First-principles data

Compound & Space group & Case & Theory & Result & experiment \\
\hline
Si & P63/mmc & - & DFT-PBE & wavenumber of the lowest-lying optical phonon at the Brillouin zone centre (negative if imaginary) -99.22 cm^-1 & - \\
BiP & R3m & - & DFT-r2SCAN & wavenumber of the lowest-lying optical phonon at the Brillouin zone centre (negative if imaginary) 159.7 cm^-1 & - \\
GeSi$_{7}$ & Pmm2 & at 4 GPa & PET-OMat-S (machine-learned potential) & wavenumber of the lowest-lying optical phonon at the Brillouin zone centre (negative if imaginary) 106.9 cm^-1 & - \\
CrNbN2 & R-3m & - & MACE-MPA-0 (machine-learned potential) & wavenumber of the lowest-lying optical phonon at the Brillouin zone centre (negative if imaginary) 69.88 cm^-1 & - \\
willemite-II Si3N4 & I-43d & -2% uniaxial strain along [111] & PET-OMAD-S (machine-learned potential) & wavenumber of the lowest-lying optical phonon at the Brillouin zone centre (negative if imaginary) 263.6 cm^-1 & - \\
TeSe & P3$_{2}$21 & - & DFT (LDA) & wavenumber of the lowest-lying optical phonon at the Brillouin zone centre (negative if imaginary) 41.07 cm^-1 & - \\
tetragonal SiS$_{2}$ & I$\bar{4}$2d & -1.5% biaxial strain in the (001) plane & PBE+D3(BJ) & wavenumber of the lowest-lying optical phonon at the Brillouin zone centre (negative if imaginary) 134.5 cm^-1 & - \\
Cd2HfPbO6 & I4/m & - & SevenNet-0 (machine-learned potential) & wavenumber of the lowest-lying optical phonon at the Brillouin zone centre (negative if imaginary) -211.2 cm^-1 & - \\
KSrCO$_{3}$F & P$\bar{6}$m2 & +1.5% uniaxial strain along [0001] & DFT-PBEsol & wavenumber of the lowest-lying optical phonon at the Brillouin zone centre (negative if imaginary) 68.60 cm^-1; mean electronic dielectric constant ε$_{∞}$ 2.362; direction-averaged n(0) 1.537; birefringence Δn (n$_{e}$ − n$_{o}$) -0.122 & unstrained KSrCO3F (P-6m2): size of the birefringence = 0.1049 (at 1064 nm, refractive indices measured at five wavelengths) \\
wurtzite ZnSe & - & +1.2% biaxial strain in the (10-10) plane & DFT-PBE & wavenumber of the lowest-lying optical phonon at the Brillouin zone centre (negative if imaginary) 52.97 cm^-1 & - \\
Na2PdI6 & Fm-3m & - & DFT-PBEsol & wavenumber of the lowest-lying optical phonon at the Brillouin zone centre (negative if imaginary) -62.31 cm^-1 & - \\
Mg$_{4}$S$_{2}$SeTe & P3m1 & - & PET-OMat-S (machine-learned potential) & wavenumber of the lowest-lying optical phonon at the Brillouin zone centre (negative if imaginary) 37.17 cm^-1 & - \\
LiAsF$_{6}$ & R$\bar{3}$ & - & DFT-PBEsol & wavenumber of the lowest-lying optical phonon at the Brillouin zone centre (negative if imaginary) 83.09 cm^-1; mean electronic dielectric constant ε$_{∞}$ 2.059; direction-averaged n(0) 1.435; birefringence Δn (n$_{e}$ − n$_{o}$) 0.002 & - \\
Ni$_{3}$Au & Pm$\bar{3}$m & - & DFT-r2SCAN & wavenumber of the lowest-lying optical phonon at the Brillouin zone centre (negative if imaginary) 131.8 cm^-1 & - \\
rock-salt ZrN & Fm$\bar{3}$m & +3% biaxial strain in the (110) plane & vdW-DF & wavenumber of the lowest-lying optical phonon at the Brillouin zone centre (negative if imaginary) 375.8 cm^-1 & - \\
hcp Pt & P6$_{3}$/mmc & - & DFT-PBE & wavenumber of the lowest-lying optical phonon at the Brillouin zone centre (negative if imaginary) 18.30 cm^-1 & - \\
Ga$_{3}$AlAs$_{3}$Sb & Pmm2 & - & DFT (LDA) & wavenumber of the lowest-lying optical phonon at the Brillouin zone centre (negative if imaginary) 54.82 cm^-1 & - \\
In2PSb & P-4m2 & +1.2% shear strain between [100] and [001] & PET-OMat-S (machine-learned potential) & wavenumber of the lowest-lying optical phonon at the Brillouin zone centre (negative if imaginary) 51.24 cm^-1 & - \\
ScAl$_{3}$C$_{3}$ & P6$_{3}$/mmc & +1% uniaxial strain along [0001] & DFT-r2SCAN & wavenumber of the lowest-lying optical phonon at the Brillouin zone centre (negative if imaginary) 65.37 cm^-1 & - \\
CdZnSSe & Pmm2 & +2% biaxial strain in the (010) plane, other dimensions held & DFT-PBE & wavenumber of the lowest-lying optical phonon at the Brillouin zone centre (negative if imaginary) 61.30 cm^-1 & - \\
AlB$_{5}$P$_{6}$ & Amm2 & - & GFN1-xTB (tight binding) & wavenumber of the lowest-lying optical phonon at the Brillouin zone centre (negative if imaginary) -279.9 cm^-1 & - \\
Ag$_{4}$TiS$_{4}$ & I$\bar{4}$2m & - & MACE-MPA-0 (machine-learned potential) & wavenumber of the lowest-lying optical phonon at the Brillouin zone centre (negative if imaginary) 23.65 cm^-1 & - \\
β-Ge$_{3}$N$_{4}$ & P6$_{3}$/m & -2.4% biaxial strain in the (0001) plane & DFT-PBEsol & wavenumber of the lowest-lying optical phonon at the Brillouin zone centre (negative if imaginary) 98.32 cm^-1; mean electronic dielectric constant ε$_{∞}$ 5.093 & - \\
tetragonal rutile SnO$_{2}$ & - & -0.8% uniaxial strain along [001] & DFT-PBEsol & wavenumber of the lowest-lying optical phonon at the Brillouin zone centre (negative if imaginary) 101.7 cm^-1 & - \\
PbSrTi2O6 & Amm2 & - & SevenNet-l3i5 (machine-learned potential) & wavenumber of the lowest-lying optical phonon at the Brillouin zone centre (negative if imaginary) 34.62 cm^-1 & - \\
delta-TiCu & P4/mmm & +3.6% uniaxial strain along [100] & DFT-r2SCAN & wavenumber of the lowest-lying optical phonon at the Brillouin zone centre (negative if imaginary) 203.5 cm^-1 & - \\
Na3As-type Na$_{3}$P & - & on the lattice of Na3As & DFT-PBEsol & wavenumber of the lowest-lying optical phonon at the Brillouin zone centre (negative if imaginary) 79.94 cm^-1 & - \\
InAlO3 & P63/mmc & at 3 GPa & DFT-PBEsol & wavenumber of the lowest-lying optical phonon at the Brillouin zone centre (negative if imaginary) 91.98 cm^-1; mean electronic dielectric constant ε$_{∞}$ 3.917; direction-averaged n(0) 1.979; birefringence Δn (n$_{e}$ − n$_{o}$) -0.053 & - \\
Ta$_{2}$O$_{5}$ & Cmmm & - & DFT-PBEsol & wavenumber of the lowest-lying optical phonon at the Brillouin zone centre (negative if imaginary) 21.43 cm^-1 & - \\
ZrTiN$_{2}$ & P$\bar{6}$m2 & +1.5% biaxial strain in the (0001) plane & PET-OMAD-S (machine-learned potential) & wavenumber of the lowest-lying optical phonon at the Brillouin zone centre (negative if imaginary) 191.1 cm^-1 & - \\
Ge2SSe3 & C2 & - & DFT-PBE & wavenumber of the lowest-lying optical phonon at the Brillouin zone centre (negative if imaginary) 48.02 cm^-1 & - \\
MoRuN$_{2}$ & P3m1 & - & PET-OMAD-S (machine-learned potential) & wavenumber of the lowest-lying optical phonon at the Brillouin zone centre (negative if imaginary) -185.5 cm^-1 & - \\